{"formula": "Na3TcN3", "sg": "P21/c", "xc": "an optimally tuned hybrid with spin-orbit coupling", "calculated energy gap [eV]": 3.10}
{"formula": "tetragonal Ca2Ti2O5Cl2", "sg": "I4/mmm, tetragonal", "xc": "r²SCAN+rVV10", "calculated energy gap [eV]": 2.48}
{"formula": "In3GaO6", "sg": "R-3", "xc": "HSE06 hybrid DFT", "calculated energy gap [eV]": 2.99}
{"formula": "Mg3Au", "sg": "P63cm", "xc": "r2SCAN meta-GGA", "calculated energy gap [eV]": 0.00}
{"formula": "rhombohedral Ga2V3O8", "sg": "R-3m, rhombohedral", "xc": "HSE06 hybrid DFT", "calculated energy gap [eV]": 1.13}
{"formula": "rhombohedral Gd15AcBi16O48", "sg": "R3, rhombohedral", "xc": "HSE06 hybrid DFT", "calculated energy gap [eV]": 3.83}
{"formula": "triclinic Bi8NiSi7O28", "sg": "P1, triclinic", "xc": "r2SCAN meta-GGA", "calculated energy gap [eV]": 0.25}
{"formula": "monoclinic CsBiO2", "sg": "C2/c, monoclinic", "xc": "an optimally tuned hybrid with spin-orbit coupling", "calculated energy gap [eV]": 4.01}
{"formula": "BiCd2AlO6", "sg": "R3", "xc": "an optimally tuned hybrid with spin-orbit coupling", "calculated energy gap [eV]": 2.55}
{"formula": "orthorhombic Sc3CuN", "sg": "Imma, orthorhombic", "xc": "HSE06 hybrid DFT", "calculated energy gap [eV]": 0.00}
{"formula": "tetragonal AuPN2", "sg": "I-42d, tetragonal", "xc": "HSE06 hybrid DFT", "calculated energy gap [eV]": 1.74}
{"formula": "8H-SiC", "sg": "P63mc", "experiment": "band gap = 2.8 eV (8-layer polytype, optical)", "xc": "DD-RSH-CAM", "calculated energy gap [eV]": 2.89}